First-principles data

DFT-PBE run on HfNiGe2 in Pmn21, +1.2% uniaxial strain along [001] finished: D(E) averaged from about 0.2 eV below to about 0.2 eV above E_F = 0.391 states/eV per atom
GFN1-xTB (tight binding) run on BeTe in Fm-3m finished: average volume per atom = 17.4 Å³ per atom
DFT (LDA) run on cubic Mn1 Pb1 in Pm-3m, no. 221 finished: D(E) averaged from about 0.2 eV below to about 0.2 eV above E_F = 1.357 states/eV per atom, spin polarisation near the Fermi level = -66.62 %, largest single-site spin moment (m_max) = 3.595 Bohr magnetons
PET-MAD-S 1.6 (machine-learned potential) run on Sn3As4 in I-43d finished: average volume per atom = 27.9 Å³ per atom
DFT-PBEsol run on rhombohedral Bi1 Cu1 S3 in R3c, no. 161, under 6 GPa pressure finished: average volume per atom = 18.1 Å³ per atom
DFT-PBEsol run on tetragonal C2 Ta1 Ti1 in P4/mmm, no. 123, under 10 GPa pressure finished: unit cell dimension a = 3.069 Å, c = 4.317 Å, volumetric mass density = 10.32 g/cm3, mean NN distance = 2.159 Å, minimum first-shell distance around Ti = 2.159 Å, largest Ti–ligand distance in the first coordination shell = 2.170 Å
r2SCAN+D3(BJ)-ATM run on Ag2ZnSnS4 in Pmn21 finished: electron effective mass m* = 0.16 mₑ
DFT-PBEsol run on orthorhombic Ge5 Si3 Sn2 in Imm2, no. 44, uniaxial strain ε = +1.5% along [010] (remark: doubtful: the gap is so narrow that the bands may be crossed or inverted) finished: calculated E_g (direct) = 0.254 eV
PBE0 run on trigonal Pb2 Se1 Te1 in P3m1, no. 156 finished: calculated E_g (direct) = 2.156 eV; vs experimental value: PbSe0.5Te0.5 (alloy, Fm-3m): band gap = 0.3 eV (300 K, optical gap)
DFT (r2SCAN) run on orthorhombic Ge1 Hf1 O8 Si1 W1 in Imm2, no. 44 (remark: doubtful) finished: D(E) averaged from about 0.4 eV below to about 0.4 eV above E_F = 0.195 states/eV per atom
DFT-PBE run on monoclinic Ag2 Co1 O4 Sn1 in C2/m, no. 12, collinear AFM, moments changing sign from one (010) plane to the next finished: average volume per atom = 13.9 Å³ per atom
DFT-PBEsol run on orthorhombic Mn1 O4 Ti1 in Cmmm, no. 65 finished: magnetic moment per atom = 0.50 μ_B/atom
r2SCAN+rVV10 run on rhombohedral C3 Ge2 Pb1 Ti4 in R3m, no. 160, under 6 GPa pressure finished: D(E) averaged from about 0.2 eV below to about 0.2 eV above E_F = 0.369 states/eV per atom
PET-OMAD-S+D3(BJ) (machine-learned potential) run on tetragonal Li2 O7 Sr1 Ta2 in I4/mmm, no. 139, uniaxial strain ε = +1.5% along [001] finished: strain energy = 0.615 meV/atom, uniaxial stress σ (positive in tension) = 1.149 GPa
GW (G0W0@PBE) run on zinc-blende GeC in F-43m, -2% biaxial strain in the (001) plane finished: calculated band gap E_g = 2.10 eV
DFT-PBE run on triclinic Na4 O5 Te1 in P-1, no. 2, under 4 GPa pressure (remark: doubtful) finished: m_h* (harmonic average over directions) = 6.748 mₑ